crystal; space group; functional; result; expt.
YLF (YLF); -; r2SCAN+D3; highest Γ phonon frequency (with NAC) 597 cm⁻¹; -
Ag5IO6; R-3c; PBE; "cell length a 6.004 angstrom; unit cell dimension c 32.904 angstrom"; a = 5.937, c = 32.147 Å (diffraction)
wurtzite cadmium sulfide; -; PBE+D3; optical permittivity ε_opt 6.02; electronic permittivity = 5.23
Ag2NbS8P2; Pnma, no. 62; MS2; "cell length a 12.436 angstrom; b 26.677 angstrom; unit cell dimension c 6.769 angstrom"; a = 12.219, b = 26.372, c = 6.752 Å (diffraction, on the paper's own axes)